According to rSCAN, PbF2 (space group Fm-3m) (remark: doubtful: it includes the strain energy of another functional's geometry) has a formation energy per atom of -2.55 eV per atom. Experiment gives PbF2 (Fm-3m) a formation enthalpy of -675.99 kJ/mol (beta, 298.15 K).
At the LDA level, the (110) surface of rock-salt CaTe (space group Fm-3m) (15.6 Å film) shows a surface energy of 0.84 J/m².
According to PBE+D3(BJ), SrCaGe (space group Pnma) (remark: doubtful: it includes the strain energy of another functional's geometry) has a formation energy per atom of -0.66 eV per atom.
At the r2SCAN level, Ge_B in a sheet of BN (1/16 substitution) shows a lattice parameter a of 2.514 Å, a thickness between the outermost atoms of 1.436 Å, an average distance from the impurity site to the 3 nearest atoms of 1.810 Å and a per-atom area change ΔA/A0 of 0.957 %.
According to PBE+D3(BJ), a 2D sheet of Ge2CO2 (space group I-4m2) (3-layer slab) has a conduction band minimum below the vacuum level of 5.95 eV.
According to PBE+D3(BJ), Br_Se in W2Mo2S7Se (space group P3m1) (1/4 substitution) has a lattice parameter a of 3.164 Å, a lattice parameter c of 24.41 Å, an average distance from the impurity site to the 3 nearest atoms of 2.622 Å and a change in cell volume per atom of 0.018 %.
According to PBEsol, ilmenite-type NaBiO3 has a theoretical density of 6.403 g/cc, an avg. NN distance rNN of 2.157 Å, a lattice parameter a of 5.606 Å, a lattice parameter c of 16.01 Å and a mean interatomic distance between sodium and its 6 nearest neighbouring atoms of 2.456 Å. In experiments on NaBiO3 (R-3), the density is 6.5 g/cm³ (given as relative density) and a = 5.56, c = 16.02 Å (diffraction).
According to r2SCAN, CuCrS2 (space group R3m) has a formation energy per atom of -0.77 eV per atom.